| Formula | Space group | Case | Method | Remark | Formation enthalpy [eV atom⁻¹] | experiment |
|---|---|---|---|---|---|---|
| ellisite (Tl₃AsS₃) | - | - | PBEsol | - | -0.29 | - |
| InAl₃Sb₄ | Pmm2, no. 25 | - | PBE | - | -0.15 | - |
| BN | P-6m2, no. 187 | - | SCAN | doubtful: it includes the strain energy of another functional's geometry | -1.45 | BN (hexagonal, P63/mmc): formation enthalpy -60.2 kcal/mol (298 K, fluorine combustion calorimetry) |
| HfTi₃N₂ | Amm2, no. 38 | - | r2SCAN | - | -1.44 | - |
| ThPd | Pnma, no. 62 | - | rVV10 | doubtful: it includes the strain energy of another functional's geometry | -0.75 | - |
| WSi3C4 | P3m1 | - | PET-MAD-S 1.6 (machine-learned potential) | - | -0.09 | - |
| NbSSe | P63mc | sheet, 1 layer | LDA | doubtful: it includes the strain energy of another functional's geometry | -1.00 | - |
| ilmenite-type CdTiO₃ | - | - | LDA | - | -2.58 | formation enthalpy -1231 kJ/mol, or -2.551 eV/atom (298 K, Barin's thermochemical tables) |
| Al₃AsSb₂ | P3m1, no. 156 | - | MACE-MPA-0+D3(BJ) (machine-learned potential) | - | -0.17 | - |
| NiZnS₄ | P2₁/c, no. 14 | - | LDA | - | -0.58 | - |
| Cu₃NiZn₄ | I4/mmm, no. 139 | - | PBEsol | - | -0.14 | - |
| MgCdSnGeO6 | R3 | - | RPBE | - | -1.59 | - |
| GeC2Si7 | Cm | - | PBE | - | 0.18 | - |
| PbTiTe₃ | R3m, no. 160 | 2D form, 1-layer | rev-vdW-DF2 | - | -0.42 | - |
| AuCu3-type LaPb₃ | - | - | r2SCAN | - | -0.56 | formation enthalpy -229.3 kJ/mol (300 K, direct isoperibol calorimetry) |
| GaAlNP | P3m1, no. 156 | - | PBEsol | - | -0.41 | - |
| Ti3Ta2Si3 | Ama2 | - | r²SCAN+SOC | doubtful: it includes the strain energy of another functional's geometry | -0.71 | - |
| CaCdZn2Br8 | P-1 | - | PBE+D3(BJ) | - | -1.32 | - |
| In₂TeS | P3m1, no. 156 | - | PBE+D3(BJ) | - | -0.39 | - |
| NbMoS₄ | Cm, no. 8 | 2D form, 1-layer | PBE | doubtful: it includes the strain energy of another functional's geometry | -0.97 | - |
| 1T-HfSe₂ | - | 2D form, 1-layer | rSCAN | doubtful: it includes the strain energy of another functional's geometry | -1.54 | - |
| In₂Te₅ | Cmc2₁, no. 36 | - | LDA | - | -0.19 | In2Te5 (phase not stated): formation enthalpy -45.8 kcal/mol, or -0.284 eV/atom (298 K) |
| InGaNAs | R3m, no. 160 | - | PET-MAD-S 1.6 (machine-learned potential) | - | -0.22 | - |
| KCO₂ | Pbam, no. 55 | - | PBEsol | doubtful: it includes the strain energy of another functional's geometry | -1.62 | formation enthalpy -1347 kJ/mol for K2C2O4 (powder, 298.15 K, solution calorimetry) |
| rocksalt AgCl | - | - | MACE-MPA-0 (machine-learned potential) | - | -0.53 | formation enthalpy -127.1 kJ/mol (chlorargyrite, 298.15 K) |
| TiSnSe₄ | P2/m, no. 10 | 2D form, 1-layer | r2SCAN | doubtful: it includes the strain energy of another functional's geometry | -0.78 | - |
| MgIn5 | P-62m | - | PBE | - | -0.01 | - |
| In₂TaVO₈ | Amm2, no. 38 | - | PBE | - | -2.14 | - |
| Hf₂ZrTiO₈ | Pmm2, no. 25 | - | MACE-MPA-0 (machine-learned potential) | - | -3.45 | - |
| GeSiO₄ | Cmmm, no. 65 | - | vdW-DF-cx | - | -2.21 | - |
| jacobsite (MnFe₂O₄) | - | - | PBE | not the ground state; doubtful | -1.22 | formation enthalpy -293.5 kcal/mol (spinel, 298 K, galvanic cell EMF) |
| Sn4S5TeSe2 | Cm | - | MACE-MPA-0 (machine-learned potential) | - | -0.33 | - |